{"compound": "Mo₃Nb", "space_group": "#63", "method": "HSE", "average DOS within approximately ±0.2 eV of the Fermi level [states/eV per atom]": 0.470}
{"compound": "TaCo2B2", "space_group": "I4/mmm", "system": "-1.5% biaxial strain in the (110) plane", "method": "AM05", "calculated energy gap [eV]": 0.00}
{"compound": "Ba2IrNi", "space_group": "R3m", "method": "LDA", "average DOS within approximately ±0.2 eV of the Fermi level [states/eV per atom]": 0.903, "Fermi velocity averaged over the Fermi surface [10⁵ m/s]": 2.206, "maximum local spin moment [μB]": 0.000}
{"compound": "RbAuS", "space_group": "#63", "method": "PET-OMAD-S (machine-learned potential)", "V/N [Å³ per atom]": 29.4, "experiment": "volume 29.63 Å³/atom (diffraction)"}
{"compound": "Pb₃CdSnS₅", "space_group": "#160", "system": "+1% uniaxial strain along [0001]", "method": "HSE", "cell parameter a [Å]": 4.110, "unit-cell edge length c [Å]": 51.03, "mass density [g/cc]": 6.758, "mean NN distance [Å]": 2.891, "shortest Sn–X distance (X in the first shell) [Å]": 2.896, "longest Sn–neighbour distance in the first coordination sphere [Å]": 2.917}
{"compound": "AlB₄N₅", "space_group": "#160", "system": "+1% biaxial strain in the (0001) plane", "method": "GGA-PBEsol", "strain energy per atom [meV atom⁻¹]": 3.167, "average in-plane normal stress (+ tensile, − compressive) [GPa]": 7.776}
{"compound": "NaH₂N", "space_group": "#113", "method": "LDA", "lowest zone-centre optic mode frequency (negative when imaginary) [cm-1]": 158.3}
{"compound": "Mn₃ZnC", "space_group": "#221", "system": "+1.2% biaxial strain in the (110) plane", "method": "HSE", "calculated energy gap [eV]": 0.00}
{"compound": "TiZrIn", "space_group": "#107", "system": "on the lattice of ScZrIn", "method": "GGA-PBEsol", "average DOS within approximately ±0.2 eV of the Fermi level [states/eV per atom]": 0.892, "Fermi velocity averaged over the Fermi surface [10⁵ m/s]": 2.889, "free-carrier plasma energy averaged over all directions [eV]": 3.261, "intraband plasma frequency ωp (E ∥ ab) [eV]": 3.577, "ħω_p,c [eV]": 2.511, "bulk resistivity × MFP, directional mean [10⁻¹⁶ Ω m²]": 15.70}
{"compound": "Nb₂TiAlC₂", "space_group": "#186", "method": "N12", "average DOS within approximately ±0.4 eV of the Fermi level [states/eV per atom]": 0.321}
{"compound": "SrIn₄Bi₂", "space_group": "#12", "method": "HSEsol+SOC", "average DOS within approximately ±0.2 eV of the Fermi level [states/eV per atom]": 0.449}
{"compound": "In3AlSbAs3", "space_group": "Pmm2", "system": "on the lattice of In3AlSbP3", "method": "HSE12+SOC", "calculated Eg^dir [eV]": 1.230}
{"compound": "Y₄SbP₂Se", "space_group": "#10", "method": "MACE-MPA-0 (machine-learned potential)", "remark": "without LO-TO splitting", "maximum zone-center phonon frequency (no LO-TO splitting) [cm-1]": 271}
{"compound": "CsKPdICl₃", "space_group": "#6", "method": "HISS", "K0 [GPa]": 11}
{"compound": "MgSc₂C", "space_group": "#166", "method": "MACE-MPA-0 (machine-learned potential)", "stiffness matrix element C44 [GPa]": 16.15, "VRH Poisson's ratio": 0.275, "longitudinal acoustic velocity (polycrystalline average) [km/s]": 5.600, "speed of sound (shear waves, polycrystal) [km/s]": 3.122, "θD^el [K]": 388.5}
{"compound": "KNaAl₂Si₂", "space_group": "#99", "method": "PBEsol+D3", "calculated energy gap [eV]": 0.00}